DFT results

monoclinic FePtNi10 [C2/m], -1.6% uniaxial deformation along [010] by HISS => theoretical E_g 0.00 eV
orthorhombic In3AlAs3Sb [Pmm2] by N12-SX => mean atomic volume 28.3 Å³/atom
VPd3Au2 [Cmmm] by hybrid DFT (HSE06) (remark: not the ground state; doubtful; without LO-TO splitting) => highest phonon wavenumber at q = 0 (without LO–TO splitting) 198 cm^-1
rhombohedral Sr2AuO2Cl [R-3m] by WC (remark: doubtful: it includes the strain energy of another functional's geometry) => heat of formation -2.22 eV/atom
monoclinic Ba2Y2Ag2SeS5 [Cm] by MACE-MPA-0 (machine-learned potential) => Voigt–Reuss–Hill shear modulus 25.57 GPa, Hill Young's modulus E_H 65.91 GPa, isotropic Poisson ratio (VRH) 0.289, polycrystalline longitudinal elastic wave velocity v_l 4.191 km/s, transverse elastic wave velocity in the polycrystal 2.284 km/s, θ_D^el 257.3 K
cubic RbLiSO4 (lithium rubidium sulphate) [F-43m] by vdW-DF2 => isotropic Poisson ratio (VRH) 0.312, polycrystalline longitudinal elastic wave velocity v_l 5.029 km/s, transverse elastic wave velocity in the polycrystal 2.631 km/s, θ_D^el 341.8 K
trigonal ordered Si0.4375Ge0.5625 [P3m1], +2.4% uniaxial deformation along [0001] by PET-OMat-S (machine-learned potential) (remark: without LO-TO splitting) => highest phonon wavenumber at q = 0 (without LO–TO splitting) 462 cm^-1
tetragonal YScAl2N4 [P4mm] by DFT (PBEsol) (remark: without LO-TO splitting) => highest phonon wavenumber at q = 0 (without LO–TO splitting) 801 cm^-1
tetragonal MgSnN2 (magnesium tin nitride) [I41/amd] by hybrid DFT (HSE06) => heat of formation -0.26 eV/atom
tetragonal BaPtSnGe2 [I4mm] by DFT (PBEsol) => softest optical mode frequency at q = 0 (negative if unstable) 73.59 cm^-1, ab-plane electron-phonon resistivity at 300 K 15.18 uOhm cm, phonon resistivity ρ_ph parallel to c at T = 300 K 26.45 uOhm cm, electron-phonon coupling constant λ 0.376, electron MFP at 300 K 9.992 nm
tetragonal CaGeN [P4/nmm], +3% strain along [001], no Poisson relaxation by HISS => theoretical E_g 0.00 eV
CdI2-type vanadium(IV) telluride, [1-100]–[11-20] shear strain: +4.5% by HSE12s => theoretical E_g 0.00 eV
tetragonal Cu4Sb [I4/m] by SOGGA => heat of formation 0.04 eV/atom
trigonal Mg2CdZn3Te6 [P3m1] by hybrid DFT (HSE06) => theoretical minimum direct band gap 2.077 eV
Cr2MoCo [Fm-3m] by MACE-MPA-0 (machine-learned potential) => Voigt–Reuss–Hill shear modulus 93.12 GPa, Hill Young's modulus E_H 242.4 GPa, highest Gamma-point phonon wavenumber of the calculated cell 208.5 cm^-1, isotropic Poisson ratio (VRH) 0.301, polycrystalline longitudinal elastic wave velocity v_l 6.215 km/s, transverse elastic wave velocity in the polycrystal 3.314 km/s
tetragonal CaCu2SiS4 [I-42m] by GW (G0W0 from r2SCAN) => theoretical E_g 2.71 eV
ZrVB4 [P6/mmm] by PBEsol+DMFT => theoretical E_g 0.00 eV
MoSi2-type Ti2Pd [I4/mmm] by PET-OMat-S (machine-learned potential) => mean atomic volume 16.2 Å³/atom; vs observed: volume = 16.00 Å³/atom (diffraction)
trigonal Zr2S2SeTe [P3m1] by r2SCAN+D3(BJ) (remark: without LO-TO splitting) => highest phonon wavenumber at q = 0 (without LO–TO splitting) 322 cm^-1
Hf4PdGa [I422] by DFT (PBEsol) => ρ(300 K) 94.3 uOhm cm
In2GaAuO6 [P-1] by hybrid DFT (HSE06) => theoretical E_g 3.04 eV
trigonal Ag2CrO2 [P-3m1] by BLYP => mean atomic volume 14.1 Å³/atom
cubic NbPt3 [Pm-3m] by hybrid DFT (HSE06) => heat of formation -0.62 eV/atom
tetragonal V3Si2 [P4/mbm] by DFT (r2SCAN) => theoretical E_g 0.00 eV
SrIrZn2 [R3m], -4.5% biaxial strain in the (0001) plane by SevenNet-l3i5 (machine-learned potential) => softest optical mode frequency at q = 0 (negative if unstable) 74.95 cm^-1
tetragonal Sr2CuInO3S [P4/nmm], (001) in-plane biaxial strain of +0.8% by r2SCAN+D3(BJ)-ATM => theoretical minimum direct band gap 1.274 eV; vs observed: unstrained Sr2CuInO3S (P4/nmm): band gap = 2.29 eV (powder, diffuse reflectance)
orthorhombic Sr2CdO3 [Immm] by hybrid DFT (HSE06) => theoretical E_g 3.22 eV
orthorhombic Mg5CdTeS2Se3 [Pmm2] by PBEsol+D3(BJ) => electron effective mass 0.28 m0
PdP2O6 [Pmna] by hybrid DFT (HSE06) => heat of formation -1.86 eV/atom
trigonal RuW2AlN4 [P3m1] by PET-OMat-S (machine-learned potential) => heat of formation -0.32 eV/atom
orthorhombic HgGe2Sn2Te5 [Imm2] by hybrid DFT (HSE06) => theoretical E_g 0.00 eV
MoWReS5Te [Cm] by LAK (remark: doubtful: it includes the strain energy of another functional's geometry) => mixing enthalpy with respect to Cm Mo2ReS5Te and Cm W2ReS5Te -8.018 meV/atom